r2SCAN-L run on rock-salt sodium bromide (Fm-3m, cubic) finished: lattice constant a = 5.910 Å [experiment: a = 5.96 Å (rock-salt (B1), 298 K)]
PBE+D3 run on sanmartinite (zinc tungstate) finished: lattice constant a = 4.696 Å, unit cell dimension b = 5.766 Å, unit-cell parameter c = 4.939 Å, unit cell parameter beta = 90.63 ° [experiment: a = 4.684, b = 5.71, c = 4.922 Å (monoclinic wolframite, powder, diffraction, on the paper's own axes)]